First-principles data

r²SCAN gives Al8SiO14 [Pmc21, #26] a volume of 11.3 Å³/atom.

r²SCAN gives Ca4RhIn [P21/m, #11] (no spin) a volume of 29.4 Å³/atom.

r²SCAN predicts that A15 Mo3Ga [Pm-3n, #223] has a volume of 15.1 Å³/atom. In experiments on it, the volume is 15.05 Å³/atom (35 K, diffraction).

r²SCAN gives CdRuO4 [P2/c] a volume of 12.3 Å³/atom.

r2SCAN+U predicts that Sr3TiRuO7 [I4mm, #107] has a volume of 13.0 Å³/atom.

HSEsol gives wurtzite ZnS [P63mc, #186] a volume of 19.3 Å³/atom. Experimentally, it has a volume of 19.81 Å³/atom (diffraction).

r²SCAN predicts that NbMoAl6 [P4/mmm] has a volume of 15.4 Å³/atom.

r²SCAN predicts that Rh3Te2 [Cmcm, #63] has a volume of 18.0 Å³/atom. When it is measured, the volume is 17.70 Å³/atom (diffraction).

r²SCAN predicts that V3H4 [Fd-3m, #227] has a volume of 7.6 Å³/atom.

HSE06+D3 gives La3AlTe6 [Cmc21, #36] a volume of 33.8 Å³/atom.

rev-vdW-DF2 gives KNO3 [R3m, #160] a volume of 15.1 Å³/atom. When it is measured, the volume is 15.92 Å³/atom (diffraction).

r²SCAN gives SmScSi [I4/mmm, #139] a volume of 23.8 Å³/atom. As measured, it has a volume of 23.48 Å³/atom (diffraction).

r²SCAN gives K2ThS3 [C2/m, #12] a volume of 29.1 Å³/atom.

r²SCAN gives Er2ZnGe3 [Fmmm, #69] a volume of 20.0 Å³/atom.

r²SCAN predicts that Y4Ni2InSi4 [C2/m, #12] has a volume of 19.0 Å³/atom.

r²SCAN predicts that orthorhombic CaTiO3 [Pnma] has a volume of 11.1 Å³/atom. As measured, it has a volume of 11.18 Å³/atom (diffraction).